Simulation summary

Within DFT (PBEsol), RuPdSi$_2$ in P2$_1$, No. 4 is found to have a volume of 13 Å^3/atom.

Within DFT (PBEsol), ordered W$_{0.5}$Mo$_{0.5}$N in P-6m2, No. 187 (ordered P-6m2 structure with 62% unlike-atom pairs) is found to have a volume of 10 Å^3/atom.

Within MACE-MPA-0 (machine-learned potential), Co$_3$Al in P-3m1, No. 164 (-1% [11-20] uniaxial strain) is found to have a volume of 12 Å^3/atom.

Within MACE-MPA-0 (machine-learned potential), Pb5S3Se2 in R-3m is found to have a volume of 28 Å^3/atom.

Within PET-MAD-S 1.6 (machine-learned potential), D022 VAl$_3$ (+2.4% equibiaxial strain in (001)) is found to have a volume of 15 Å^3/atom.

Within EAM (force field), MgPb in Pmma, No. 51 (-1% [010] uniaxial strain) (remark: doubtful: it relaxed to a cell whose proportions differ from the given one's by over 8%) is found to have a volume of 26 Å^3/atom.

W$_2$MoCo in Fm-3m, No. 225 (-0.8% [111] uniaxial strain) was studied in DFT (PBEsol), where its volume equals 14 Å^3/atom.

monoclinic Li$_2$ZrO$_3$ was studied in DFT (LDA), where its volume equals 10 Å^3/atom.

Within PET-OMat-S (machine-learned potential), ordered EuHg$_{0.5}$Cd$_{0.5}$ in Fm-3m, No. 225 is found to have a volume of 30 Å^3/atom.

Within DFT (r2SCAN), B2 RuAl in Pm-3m is found to have a volume of 13 Å^3/atom. In the lab, it shows a volume of 13.39 Å³/atom (diffraction).

Within PET-MAD-S 1.6 (machine-learned potential), ordered Ga$_{0.5}$Al$_{0.5}$P$_{0.5}$Sb$_{0.5}$ in Pmm2, No. 25 is found to have a volume of 25 Å^3/atom.

Within PET-OMat-S (machine-learned potential), ordered Ga$_{0.75}$Al$_{0.25}$P$_{0.875}$As$_{0.125}$ in P3m1, No. 156 (+2.25% equibiaxial strain in (0001)) is found to have a volume of 22 Å^3/atom.

η-Hf$_3$N$_2$ was studied in SevenNet-l3i5 (machine-learned potential), where its volume equals 14 Å^3/atom.

Within DFT (r2SCAN), PtAl in R-3m, No. 166 is found to have a volume of 15 Å^3/atom.

AgAlSeS in I2$_1$2$_1$2$_1$, No. 24 was studied in DFT (r2SCAN), where its volume equals 23 Å^3/atom.

Within DFT (r2SCAN), ordered Ba$_{0.5}$Sr$_{0.5}$ZrO$_3$ in Amm2, No. 38 (remark: doubtful: this method may have relaxed the cell to another structure than the given one) is found to have a volume of 15 Å^3/atom.